According to r2SCAN, Mn3Ge in Pm-3n (remark: the magnetic order is undecided) has a maximum local moment m_max of 3.28 μ_B, a magnetisation μ0M of 0.00 T, an abs((N_↑ − N_↓)/(N_↑ + N_↓)) at EF of 0.0 % and an energy of the lowest non-ferromagnetic order relative to the ferromagnetic state of -87 meV per magnetic atom. Experiment gives Mn3Ge (D0_19, P63/mmc) an ordered moment of 2.4 μB (for Mn, 77 K, composition Mn3.4Ge). Experiment gives Mn3Ge (D0_22, I4/mmm) a saturation magnetisation of 0.09 T (298 K).
At the r²SCAN+U level, calcium-ferrite-type NaCr2O4 shows a maximum local moment m_max of 2.19 μ_B, a magnetisation μ0M of 0.85 T, an abs((N_↑ − N_↓)/(N_↑ + N_↓)) at EF of 100 % and an energy of the lowest non-ferromagnetic order relative to the ferromagnetic state of 13 meV per magnetic atom.
At the r²SCAN+U level, Mn4NI5 in I-4 shows a maximum local moment m_max of 3.90 μ_B, a magnetisation μ0M of 0.00 T and an energy of the lowest non-ferromagnetic order relative to the ferromagnetic state of -94 meV per magnetic atom.
At the r2SCAN level, UAu2Bi2 in P-3m1 (remark: the magnetic order is undecided) shows a maximum local moment m_max of 2.57 μ_B, a magnetisation μ0M of 0.25 T, an abs((N_↑ − N_↓)/(N_↑ + N_↓)) at EF of 21 % and an energy of the lowest non-ferromagnetic order relative to the ferromagnetic state of 3 meV per magnetic atom.
According to r²SCAN+rVV10, UPS in I4/mmm (remark: the magnetic order is undecided) has a maximum local moment m_max of 2.18 μ_B, a magnetisation μ0M of 0.47 T, an abs((N_↑ − N_↓)/(N_↑ + N_↓)) at EF of 79 % and an energy of the lowest non-ferromagnetic order relative to the ferromagnetic state of 2 meV per magnetic atom. Experimentally, UPS (P4/nmm) has a saturation moment per atom of 0.3467 μB (5 K, spontaneous moment from easy-axis magnetisation). Experimentally, UPS (ZrSiS type, P4/nmm) has an ordered moment of 1.6 μB (for U).
At the r²SCAN+U level, FeF2 in I-42d shows a maximum local moment m_max of 3.36 μ_B, a magnetisation μ0M of 0.00 T and an energy of the lowest non-ferromagnetic order relative to the ferromagnetic state of -26 meV per magnetic atom. Measurements on FeF2 (P42/mnm) find an ordered moment of 4 μB (for Fe, 23 K). Measurements on FeF2 (amorphous) find a saturation moment per atom of 1.3 μB (film, approximate; saturated at high field, below 21 K, magnetization).
At the r2SCAN level, FeNiBe6 in Pmmm shows a maximum local moment m_max of 1.21 μ_B, a magnetisation μ0M of 0.00 T, an abs((N_↑ − N_↓)/(N_↑ + N_↓)) at EF of 0.0 % and an energy of the lowest non-ferromagnetic order relative to the ferromagnetic state of -59.4 meV per magnetic atom.
According to r²SCAN+rVV10, Li4Eu3GeAs2 in R-3m (remark: the magnetic order is undecided) has a maximum local moment m_max of 6.90 μ_B, a magnetisation μ0M of 0.00 T, an abs((N_↑ − N_↓)/(N_↑ + N_↓)) at EF of 0.0 % and an energy of the lowest non-ferromagnetic order relative to the ferromagnetic state of -4 meV per magnetic atom.
According to r2SCAN, LiNbCo2 in Fm-3m has a maximum local moment m_max of 1.33 μ_B, a magnetisation μ0M of 0.00 T, an abs((N_↑ − N_↓)/(N_↑ + N_↓)) at EF of 0.0 % and an energy of the lowest non-ferromagnetic order relative to the ferromagnetic state of -115 meV per magnetic atom.
According to r2SCAN, Ca11La7Os2 in Amm2 has a maximum local moment m_max of 0.65 μ_B, a magnetisation μ0M of 0.00 T, an abs((N_↑ − N_↓)/(N_↑ + N_↓)) at EF of 0.0 % and an energy of the lowest non-ferromagnetic order relative to the ferromagnetic state of -64 meV per magnetic atom.
According to r2SCAN, Gd2Mo2C3 in C2/m has a maximum local moment m_max of 6.96 μ_B, a magnetisation μ0M of 0.00 T, an abs((N_↑ − N_↓)/(N_↑ + N_↓)) at EF of 0.0 % and an energy of the lowest non-ferromagnetic order relative to the ferromagnetic state of -4 meV per magnetic atom.
At the PBE+U level, distorted rutile CrF2 in P21/c shows a maximum local moment m_max of 3.11 μ_B, a magnetisation μ0M of 0.00 T and an energy of the lowest non-ferromagnetic order relative to the ferromagnetic state of -1 meV per magnetic atom. Measurements on it find an ordered moment of 4 μB (distorted rutile, for Cr).
According to PBE, NaMnFeF8 in Imm2 has a maximum local moment m_max of 3.66 μ_B, a magnetisation μ0M of 0.16 T and an energy of the lowest non-ferromagnetic order relative to the ferromagnetic state of -13 meV per magnetic atom.
According to PBE, RbGd3S5 in Cmcm has a maximum local moment m_max of 6.86 μ_B, a magnetisation μ0M of 0.00 T and an energy of the lowest non-ferromagnetic order relative to the ferromagnetic state of -6 meV per magnetic atom.
At the PBE level, MnCoB2 in P21/m shows a maximum local moment m_max of 1.50 μ_B, a magnetisation μ0M of 0.71 T, an abs((N_↑ − N_↓)/(N_↑ + N_↓)) at EF of 59 % and an energy of the lowest non-ferromagnetic order relative to the ferromagnetic state of 19 meV per magnetic atom. When Co0.5Mn0.5B (alloy, Pnma) is measured, the saturation moment per atom is 0.4245 μB (VSM).
According to r²SCAN+U, KNiSnO4 in C2 has a maximum local moment m_max of 1.67 μ_B, a magnetisation μ0M of 0.00 T and an energy of the lowest non-ferromagnetic order relative to the ferromagnetic state of -2 meV per magnetic atom.
According to r2SCAN, NaFeS2 in Pbca has a maximum local moment m_max of 3.31 μ_B, a magnetisation μ0M of 0.00 T and an energy of the lowest non-ferromagnetic order relative to the ferromagnetic state of -521 meV per magnetic atom.
According to r²SCAN+rVV10, KNi2CrO6 in P-31m (remark: the magnetic order is undecided) has a maximum local moment m_max of 2.14 μ_B, a magnetisation μ0M of 0.27 T and an energy of the lowest non-ferromagnetic order relative to the ferromagnetic state of 0.0 meV per magnetic atom.
At the r²SCAN+rVV10 level, Eu4I5Br3 in Pm shows a maximum local moment m_max of 6.93 μ_B, a magnetisation μ0M of 0.82 T and an energy of the lowest non-ferromagnetic order relative to the ferromagnetic state of 1 meV per magnetic atom.
According to r2SCAN, Mn2V3O8 in R-3 has a maximum local moment m_max of 3.81 μ_B, a magnetisation μ0M of 1.03 T and an energy of the lowest non-ferromagnetic order relative to the ferromagnetic state of 1 meV per magnetic atom.
According to r2SCAN, CaFeO3 in R-3c has a maximum local moment m_max of 3.12 μ_B, a magnetisation μ0M of 0.85 T, an abs((N_↑ − N_↓)/(N_↑ + N_↓)) at EF of 5 % and an energy of the lowest non-ferromagnetic order relative to the ferromagnetic state of 8 meV per magnetic atom. As measured, CaFeO3 (Pnma) has an ordered moment of 3.5 μB (for Fe, the larger of two Fe moments, in a spiral model, at 15 K, by neutron diffraction, on a powder).
At the r2SCAN level, Cu2(PO4)Cl in P21/c (remark: the magnetic order is undecided) shows a maximum local moment m_max of 0.65 μ_B, a magnetisation μ0M of 0.00 T and an energy of the lowest non-ferromagnetic order relative to the ferromagnetic state of -10 meV per magnetic atom.
According to PBE, RbMnF4 in R-3 has a maximum local moment m_max of 3.09 μ_B, a magnetisation μ0M of 0.44 T and an energy of the lowest non-ferromagnetic order relative to the ferromagnetic state of 9 meV per magnetic atom. As measured, RbMnF4 (phase not stated) has an ordered moment of 2.97 μB (for Mn, 1.5 K, neutron powder diffraction).
At the r2SCAN level, CaLa2Al in Cmcm shows a maximum local moment m_max of 0.04 μ_B, a magnetisation μ0M of 0.02 T, an abs((N_↑ − N_↓)/(N_↑ + N_↓)) at EF of 8 % and an energy of the lowest non-ferromagnetic order relative to the ferromagnetic state of 2 meV per magnetic atom.
At the r2SCAN level, Lu6FeSb2 in P-62m shows a maximum local moment m_max of 2.41 μ_B, a magnetisation μ0M of 0.05 T, an abs((N_↑ − N_↓)/(N_↑ + N_↓)) at EF of 58 % and an energy of the lowest non-ferromagnetic order relative to the ferromagnetic state of 27 meV per magnetic atom.
At the r2SCAN level, Na3Os2O7 in I4/mmm shows a maximum local moment m_max of 0.72 μ_B, a magnetisation μ0M of 0.00 T, an abs((N_↑ − N_↓)/(N_↑ + N_↓)) at EF of 0.0 % and an energy of the lowest non-ferromagnetic order relative to the ferromagnetic state of -117 meV per magnetic atom.
At the r²SCAN+U level, FeSiF6 in C2 shows a maximum local moment m_max of 3.51 μ_B, a magnetisation μ0M of 0.00 T and an energy of the lowest non-ferromagnetic order relative to the ferromagnetic state of -1 meV per magnetic atom.
At the r²SCAN+U level, BaLaCoPdO6 in R-3 (remark: the magnetic order is undecided) shows a maximum local moment m_max of 2.95 μ_B, a magnetisation μ0M of 0.18 T and an energy of the lowest non-ferromagnetic order relative to the ferromagnetic state of 0.2 meV per magnetic atom.
At the r2SCAN level, NiCN2 in Pnnm shows a maximum local moment m_max of 1.54 μ_B, a magnetisation μ0M of 0.00 T and an energy of the lowest non-ferromagnetic order relative to the ferromagnetic state of -72 meV per magnetic atom.
At the r2SCAN level, Mo2Co3Si in P63/mmc (remark: the magnetic order is undecided) shows a maximum local moment m_max of 0.71 μ_B, a magnetisation μ0M of 0.11 T, an abs((N_↑ − N_↓)/(N_↑ + N_↓)) at EF of 19 % and an energy of the lowest non-ferromagnetic order relative to the ferromagnetic state of -1 meV per magnetic atom.
At the r²SCAN+U level, Ca2CoZr2O7 in C2/c shows a maximum local moment m_max of 2.47 μ_B, a magnetisation μ0M of 0.00 T and an energy of the lowest non-ferromagnetic order relative to the ferromagnetic state of -9 meV per magnetic atom.
According to r²SCAN+rVV10, GdWO3N in P1 has a maximum local moment m_max of 6.87 μ_B, a magnetisation μ0M of 0.00 T and an energy of the lowest non-ferromagnetic order relative to the ferromagnetic state of -1 meV per magnetic atom.